First-principles data

1. ordered Sn0.25Si0.75 [R3m], (0001)-plane biaxial strain: +1.5%: PBEsol lattice constant a 4.095 Å, lattice constant c 19.73 Å, density 3.528 g/cm³, mean distance to the nearest neighbour 2.424 Å, shortest distance from Si to its first shell of neighbours 2.344 Å, longest distance from Si to its first shell of neighbours 2.600 Å
2. TiCoNiSi6 (titanium cobalt nickel silicide) [P3m1], [11-20] axis strained uniaxially by +2%: PET-OMat-S (machine-learned potential) energy relative to the unstrained cell 2.293 meV/atom, uniaxial stress, positive in tension 2.600 GPa
3. MnP-type vanadium arsenide, (010)-plane biaxial strain: +1%: PBE density of states within about 0.2 eV of the Fermi level 0.622 states/eV per atom, energy relative to the unstrained cell 2.390 meV/atom, mean in-plane stress, positive in tension 2.550 GPa
4. ordered Mg0.2Zn0.8S0.8Se0.2 [R3m]: PBEsol lattice constant a 3.866 Å, lattice constant c 47.55 Å, density 3.991 g/cm³, mean distance to the nearest neighbour 2.344 Å
5. Al2NP [P-4m2]: r2SCAN volume 14.8 Å³ per atom
6. intermetallic Bi2CuSn [Pm]: r2SCAN (remark: doubtful) mean Fermi velocity 8.982 10⁵ m/s
7. ZrS3 (zirconium trisulfide) [P21/m], (001)-plane biaxial strain: -1%: r2SCAN+D3(BJ) lowest optical phonon at the zone centre (negative if imaginary) 83.51 cm⁻¹
8. LiInOTe [Pmm2]: LDA density of states within about 0.2 eV of the Fermi level 0.233 states/eV per atom, mean Fermi velocity 4.661 10⁵ m/s, shear modulus (Hill average) 13.14 GPa, Young's modulus (Hill average) 35.54 GPa, Poisson's ratio (Hill average) 0.352, longitudinal speed of sound in a polycrystal 3.240 km/s
9. ordered In0.25Ga0.75P [R3m], (0001)-plane biaxial strain: +1.5%: GFN1-xTB (tight binding) volume 23.6 Å³ per atom
10. SrNb2O6 [P4/mmm], +2.25% biaxial strain in the (001) plane: GW (G0W0 from PBE) computed smallest direct gap 3.253 eV [measured: unstrained SrNb2O6 (P21/c): band gap = 4.18 eV (powder, UV-vis diffuse reflectance absorption edge)]
11. ZnSnO2 (zinc tin oxide) [P4/nmm]: r2SCAN+D3(BJ) volume 14.5 Å³ per atom
12. ordered InGa0.5Al0.5O3 [Cm]: PBEsol mean distance from the In site to its 6 nearest neighbours 2.200 Å
13. ZrSSe [P3m1]: PBE+D3(BJ) volume 23.1 Å³ per atom
14. SnSSe [P21/m]: HSE06@PBE computed smallest direct gap 1.667 eV
15. intermetallic PdAuPb4 [I422], (001)-plane biaxial strain: -1.2%: PBEsol density of states within about 0.2 eV of the Fermi level 0.432 states/eV per atom
16. ordered In0.5Al0.5N [Pmn21], at a pressure of 1.5 GPa: MACE-MPA-0 (machine-learned potential) (remark: without LO-TO splitting) highest zone-center phonon frequency 713 cm⁻¹
17. ordered Nb0.5Ta0.5Ga3 [C2/m]: WC density of states within about 0.2 eV of the Fermi level 0.172 states/eV per atom
18. TeS2 (tellurium disulfide) [P43212]: PBE lowest optical phonon at the zone centre (negative if imaginary) 36.48 cm⁻¹
19. Bi2SbTe3 [P3m1], (0001)-plane biaxial strain: -2%: PBE+D3(BJ) energy relative to the unstrained cell 5.585 meV/atom, mean in-plane stress, positive in tension -1.392 GPa
20. NbV3O8 (niobium vanadium oxide) [Cmmm]: PBEsol formation energy -2.53 eV per atom
21. Sr2HfPbO6 (strontium hafnium lead oxide) [Fm-3m]: PBEsol mean electron effective mass 0.32 electron masses
22. GaSbBr [P-3m1]: vdW-DF-C09 formation energy -0.25 eV per atom
23. SrIr2 [Fd-3m], -3.6% uniaxial strain along [111]: PBE (remark: doubtful: the average over energy may be far from the value at the Fermi level itself, and can even change the other way) density of states within about 0.2 eV of the Fermi level 1.046 states/eV per atom
24. LiCoNbO4 (lithium cobalt niobium oxide) [P4322]: r2SCAN largest spin moment on one atom 2.640 μB
25. Re3WS4Se4, sheet: MS2 density of states within about 0.2 eV of the Fermi level 0.322 states/eV per atom
26. HgBr (mercurous bromide) [I4/mmm]: HSE06 computed smallest direct gap 3.389 eV
27. ordered In0.5Ga0.5P0.5As0.5 [R3m]: AM05 formation energy -0.27 eV per atom
28. FeS (iron(II) sulfide), two-dimensional structure: PBEsol density of states within about 0.2 eV of the Fermi level 0.517 states/eV per atom
29. RbCuH2O2 [C2]: MACE-MPA-0+D3(BJ) (machine-learned potential) volume 16.0 Å³ per atom
30. ScTeCl, two-dimensional structure, uniaxial Δa/a_0 = +1%, with a the shortest lattice vector: HSEsol computed smallest direct gap 2.998 eV
31. hcp Zn [P63/mmc]: r2SCAN lowest optical phonon at the zone centre (negative if imaginary) 79.13 cm⁻¹
32. Hf3V2N5 [Immm]: PBEsol density 11.44 g/cm³, mean distance to the nearest neighbour 2.127 Å, lattice constant a 3.088 Å, lattice constant b 4.373 Å, lattice constant c 15.21 Å, mean distance from the V site to its 6 nearest neighbours 2.133 Å